With LDA, we obtain for L10 AgPd (P4/mmm, tetragonal) a volume of 15.1 Å³ per atom. Experiment gives unstrained MgO (Fm-3m) a volume of 9.33 Å³/atom (298 K, diffraction). Calculations on rocksalt MgO ((001)-plane biaxial strain: +2.4%) with r2SCAN+D3(BJ) yield a volume of 9.4 Å³ per atom. As measured, Rh2P (Fm-3m) has a volume of 13.90 Å³/atom (diffraction). Calculations on antifluorite Rh2P with PBEsol yield a volume of 13.7 Å³ per atom. With BLYP, we obtain for VFeSb (F-43m, cubic) (external pressure of 6 GPa) a volume of 16.1 Å³ per atom. With SCAN, we obtain for full-Heusler ZrNi2In a volume of 15.2 Å³ per atom. Calculations on InAlO3 (R3m, rhombohedral) ((0001)-plane biaxial strain: -1.2%) with PW91 yield a volume of 11.2 Å³ per atom. In experiments on LiTaO3 (R3c), the volume is 10.57 Å³/atom (293 K, diffraction). Calculations on LiTaO3 (P6322, hexagonal) with r2SCAN yield a volume of 9.8 Å³ per atom. As measured, NbCo2Ga (Fm-3m) has a volume of 13.17 Å³/atom (diffraction). With PBEsol, we obtain for NbCo2Ga (P4/mmm, tetragonal) a volume of 12.5 Å³ per atom. With PET-OMAD-S (machine-learned potential), we obtain for RuRhAl2 (P4/mmm) (2 + 2 superlattice) a volume of 13.1 Å³ per atom. Calculations on KYSe2 (R-3m, rhombohedral) with r2SCAN yield a volume of 29.1 Å³ per atom. Calculations on defect chalcopyrite ZnGa2Se4 with PET-OMAD-S (machine-learned potential) yield a volume of 23.5 Å³ per atom. Measurements on GaP (F-43m) at ambient pressure find a volume of 20.24 Å³/atom (diffraction). Calculations on zincblende GaP (external pressure of 0.5 GPa) with GFN1-xTB (tight binding) yield a volume of 22.4 Å³ per atom. With LDA, we obtain for Li4H3I (Pm-3m, cubic) a volume of 14.9 Å³ per atom. Calculations on AgRh3 (Pm-3m, cubic) with PBEsol yield a volume of 14.2 Å³ per atom. In the lab, V3Ge (Pm-3n) shows a volume of 13.48 Å³/atom (diffraction). With PET-OMAD-S (machine-learned potential), we obtain for A15 V3Ge (Pm-3n, cubic) a volume of 13.0 Å³ per atom. Calculations on NaLi2Sb (Fm-3m) (at 5 GPa) with PBEsol yield a volume of 17.2 Å³ per atom. Experiment gives unstrained Nb3Sb (Pm-3n) a volume of 18.19 Å³/atom (diffraction). Calculations on Nb3Sb (Pm-3n) (-2.4% uniaxial strain along [001]) with PET-MAD-S 1.6 (machine-learned potential) yield a volume of 18.3 Å³ per atom. In experiments on NbGa3 (I4/mmm), the volume is 15.65 Å³/atom (293 K, diffraction). Calculations on NbGa3 (I4/mmm, tetragonal) with PBE yield a volume of 16.1 Å³ per atom. Measurements on unstrained Li (Im-3m) find a volume of 21.05 Å³/atom (20 K, diffraction). With PBEsol, we obtain for Li (Im-3m, cubic) ((001)-plane biaxial strain: -1.5%) a volume of 20.2 Å³ per atom. Measurements on unstrained TiSi2 (Fddd) find a volume of 14.14 Å³/atom (diffraction). Calculations on C54 TiSi2 (Fddd) (+1.5% uniaxial strain along [010]) with PBE yield a volume of 14.4 Å³ per atom. In experiments on BP (F-43m), the volume is 11.68 Å³/atom (diffraction). Calculations on wurtzite BP (P63mc, hexagonal) with MS2 yield a volume of 11.6 Å³ per atom. With LDA, we obtain for HfPd2Li (Fm-3m, cubic) a volume of 15.2 Å³ per atom. In experiments on AlSb (F-43m), the volume is 28.86 Å³/atom (diffraction). Calculations on AlSb (F-43m, cubic) with LDA yield a volume of 28.4 Å³ per atom. Calculations on GaAlNP (Pmm2, orthorhombic) with r2SCAN yield a volume of 15.1 Å³ per atom. Measurements on TiZn3 (Pm-3m) find a volume of 15.20 Å³/atom (diffraction). Calculations on L12 TiZn3 (Pm-3m) with PBEsol yield a volume of 14.3 Å³ per atom. With r2SCAN, we obtain for InAl2P2As (P3m1, trigonal) a volume of 22.9 Å³ per atom. Measurements on ZnF2 (P42/mnm) find a volume of 11.55 Å³/atom (diffraction). With PET-OMAD-S (machine-learned potential), we obtain for rutile ZnF2 (P42/mnm) a volume of 11.6 Å³ per atom. Calculations on Ga3NP2 (I-4m2, tetragonal) with PET-OMat-S (machine-learned potential) yield a volume of 17.5 Å³ per atom. Experimentally, Mg2SiO4 (Fd-3m) at ambient pressure has a volume of 9.36 Å³/atom (diffraction). With PET-MAD-S 1.6 (machine-learned potential), we obtain for Mg2SiO4 (Fd-3m, cubic) (external pressure of 2.5 GPa) a volume of 9.2 Å³ per atom. In the lab, Li2Se (Fm-3m) shows a volume of 18.05 Å³/atom (diffraction). With PBEsol, we obtain for antifluorite Li2Se a volume of 17.5 Å³ per atom. With PBEsol, we obtain for HgZn2SSe2 (I-4m2) a volume of 23.3 Å³ per atom. When SnF4 (I4/mmm) is measured, the volume is 13.01 Å³/atom (diffraction). With LDA, we obtain for SnF4 (I4/mmm, tetragonal) a volume of 12.3 Å³ per atom.